Task: estimate the PET-OMAD-S (machine-learned potential) result for trigonal Ga3B3As4Sb2 (P3m1).
Answer: G_H 50.08 GPa, VRH-averaged elastic modulus E 125.2 GPa, elastic tensor component C11 153.7 GPa, elastic tensor component C12 50.36 GPa, elastic tensor component C13 39.52 GPa and elastic tensor component C33 185.7 GPa

Task: estimate the DFT-r2SCAN result for orthorhombic In3B2As5 (Imm2) (+1.5% (100) biaxial strain).
Answer: cell length a 3.837 Å, b lattice parameter 19.69 Å, c lattice constant 5.860 Å, theoretical density 5.555 g/cm3, mean distance to the closest neighbouring atom 2.290 Å and distance from arsenic to the closest atom in its first coordination shell 2.110 Å

Q: What does DFT-r2SCAN give for orthorhombic Zr2Co2Ni (Immm) (-0.8% (001) biaxial strain)?
A: The calculated band-gap energy is 0.0 eV.

Q: What does DFT-r2SCAN give for beta-Mn2V2O7 (C2/m)?
A: The calculated band-gap energy is 0.5 eV.
Measurements on it find a band gap of 1.75 eV (beta, monoclinic thortveitite-like, powder, UV-vis diffuse reflectance).